DFT-r2SCAN run on monoclinic Al1 Nd2 Rh2 (C2/c) finished: V/N = 21.5 Å^3/atom
HSE06, as a correction to r2SCAN+rVV10 run on (112) orthorhombic Be1 Cs1 Cu1 Te2 surface (Pbcm) (remark: about 0.4 eV more on a face of like energy) finished: HSE06 ionization potential = 4.45 eV, HSE06 electron affinity of the most stable surface = 2.07 eV
r2SCAN+U run on cubic Mo1 O3 (I4̄3m) finished: enthalpy of formation = -1.89 eV atom⁻¹; vs experiment: Mo1 O3 (orthorhombic, Pnma): formation enthalpy = -745.17 kJ/mol (298.15 K, combustion calorimetry)
DFT-r2SCAN run on Ni2FeAl (Fm-3m) finished: magnetization M = 0.94 Bohr magnetons per atom
G₀W₀@r2SCAN (with r2SCAN's spin-orbit coupling added) run on monoclinic Ga2 Mg1 Se4 (P2/m) finished: minimum vertical band gap from one-shot GW with spin-orbit coupling = 2.73 eV, computed Eg,dir − Eg (G0W0+SOC) = 0.08 eV
DFT-r2SCAN run on tetragonal As32 Bi1 Cd15 Cu1 Ge15 (P4̄) finished: V/N = 25.3 Å^3/atom
DFT-r2SCAN run on monoclinic N6 Ta1 Th2 V1 (P2₁/c) finished: bulk modulus = 249 GPa
DFT-r2SCAN run on (112) tetragonal Ge1 Ni6 Si1 surface (P4/mmm) (remark: on (112), C nearest to Ni, O to Si) finished: energy barrier for dissociating gaseous CO₂ on the surface (r²SCAN) = 0.67 eV
DFT-r2SCAN run on RaSiSe3 (Pnma) finished: calculated density = 5.52 g/cc, cohesive energy per atom = 4.02 eV atom⁻¹
r2SCAN+U run on monoclinic Fe1 Ga1 O3 (P2₁/m) finished: highest magnetic moment on any atom = 3.92 Bohr magnetons, net magnetization = 0.00 T, energy advantage of parallel spin alignment over the best alternative arrangement = -185 meV per magnetic atom; vs experiment: Fe1 Ga1 O3 (Pna21): ordered moment = 3.9 μB (for Fe, Fe1 site); Fe1 Ga1 O3 (orthorhombic Pc2_1n, Pna21): saturation moment per atom = 0.09 μB (ceramic, 5 K, vibrating sample magnetometry)
DFT-r2SCAN run on rhombohedral perovskite PrAlO₃ finished: calculated density = 6.69 g/cc, energy relative to competing phases = -98 meV/atom
r2SCAN+rVV10 run on rhombohedral Pb1 Sr1 Te2 (R3̄m) finished: elastic shear modulus = 23 GPa, Young's modulus of elasticity = 59 GPa
DFT-r2SCAN run on hexagonal As3 Co10 (P6₃/mmc) finished: calculated density = 7.61 g/cc, energy relative to competing phases = 122 meV/atom, cohesive energy per atom = 4.27 eV atom⁻¹, density of states at the Fermi level = 0.71 per eV per atom
the study of a defect (r2SCAN+rVV10, against HSE06's band edges, with one trapped carrier's self-interaction removed) run on tetragonal Cd1 Si1 Te3 (P4₂/mnm), Cd monovacancy finished: E_form (mid-gap Fermi level, growth conditions favoring the defect) = 0.57 eV
DFT-r2SCAN run on orthorhombic Ba2 Cd1 Hf1 O5 (Pnma) finished: computed band gap Eg = 2.35 eV
r2SCAN+U+rVV10 run on Bi6Cu5O12 (P-1) finished: bulk modulus = 56 GPa